Calculated properties

We ran hybrid DFT (HSE06) on monoclinic Rh1 S2 Te1 (C2/m) (+2.4% biaxial (001) strain at constant perpendicular cell length) and found that its theoretical band gap is 0.0 eV.

When orthorhombic Al1 H1 I1 (Immm) is calculated with evGW0@PBEsol, the theoretical band gap is 1.1 eV.

When tetragonal Ga1 P1 Pd2 Sr1 (I4mm) is calculated with hybrid DFT (HSE06), the theoretical band gap is 0.0 eV.

We ran HISS on monoclinic Al2 Ga3 N4 P1 (Cm) (ε_biax = -2% in the (010) plane) and found that its theoretical band gap is 2.3 eV.

When monoclinic Al1 As2 Ga1 In2 Sb2 (Pm) (ε_biax = +1.5% in the (001) plane) is calculated with hybrid DFT (HSE06), the theoretical band gap is 0.4 eV.

We ran hybrid DFT (HSE06) on monoclinic Mg1 Na2 Te4 Zr1 (P2/m) and found that its theoretical band gap is 0.7 eV.

We ran hybrid DFT (HSE06) on TiMoGe (Pmm2) and found that its theoretical band gap is 0.0 eV.

Measurements on unstrained ZrNiSn (F-43m) find a band gap of 0.46 eV (activation of high-temperature resistivity). We ran AM05 on ZrNiSn (P63mc) (on the lattice of ZrPdSn) and found that its theoretical band gap is 0.0 eV.

We ran hybrid DFT (HSE06) on tetragonal As2 Au1 Co1 Pd2 (P-4m2) and found that its theoretical band gap is 0.0 eV.

We ran hybrid DFT (HSE06) on tetragonal Li1 Sb1 Sr1 (P4/nmm) (keeping the LiBaSb lattice) and found that its theoretical band gap is 1.5 eV.

We ran TPSS on double perovskite strontium aluminum tantalate and found that its theoretical band gap is 3.8 eV.

We ran HISS on Mg2Pt4Ag2B (I4/mmm) and found that its theoretical band gap is 0.0 eV.